{"compound": "Sn2SeTe", "space_group": "P2_1/m", "method": "r²SCAN+rVV10", "V/N [Å3/atom]": 29.9}
{"compound": "Sn4As3", "space_group": "R-3m", "method": "MACE-MPA-0 (machine-learned potential)", "V/N [Å3/atom]": 25.6, "expt.": "volume = 24.76 Å³/atom (diffraction)"}
{"compound": "SiGeO4", "space_group": "P63mc", "method": "DFT (LDA)", "V/N [Å3/atom]": 18.5}
{"compound": "CoFe", "space_group": "Cmmm", "method": "DFT-PBE", "V/N [Å3/atom]": 11.5, "expt.": "CoFe (Pm-3m): volume = 11.66 Å³/atom (diffraction)"}
{"compound": "HfSSe", "space_group": "C2/m", "method": "PET-OMat-S+D3(BJ) (machine-learned potential)", "V/N [Å3/atom]": 23.1}
{"compound": "LiAgS", "space_group": "I4/mmm", "method": "SevenNet-0 (machine-learned potential)", "V/N [Å3/atom]": 23.3}
{"compound": "Sn2PbO4", "space_group": "P4_2/mbc", "method": "MACE-MPA-0 (machine-learned potential)", "V/N [Å3/atom]": 18.7}
{"compound": "ScInN2", "space_group": "P3m1", "method": "DFT-PBE", "V/N [Å3/atom]": 15.2}
{"compound": "TiSn2O6", "space_group": "C2", "method": "DFT-PBEsol", "V/N [Å3/atom]": 12.8}
{"compound": "KSbS2", "space_group": "C2/c", "method": "DFT-PBE", "V/N [Å3/atom]": 31.2}
{"compound": "Zn3CdTe3Se", "space_group": "R3m", "method": "DFT-PBEsol", "V/N [Å3/atom]": 27.8}
{"compound": "SnSSe", "space_group": "P3m1", "method": "MACE-MPA-0+D3(BJ) (machine-learned potential)", "V/N [Å3/atom]": 24.0}
{"compound": "Nb3TiO8", "space_group": "Cmmm", "method": "DFT (r2SCAN)", "V/N [Å3/atom]": 11.5}
{"compound": "AlGa3SbAs3", "space_group": "R3m", "method": "PET-OMat-S (machine-learned potential)", "V/N [Å3/atom]": 25.3}
{"compound": "ZnAg", "space_group": "C2/m", "method": "PET-MAD-S 1.6 (machine-learned potential)", "V/N [Å3/atom]": 15.6, "expt.": "ZnAg (Pm-3m): volume = 15.72 Å³/atom (diffraction)"}
{"compound": "LaSi2NbO8", "space_group": "I-4m2", "method": "MACE-MPA-0 (machine-learned potential)", "V/N [Å3/atom]": 12.3}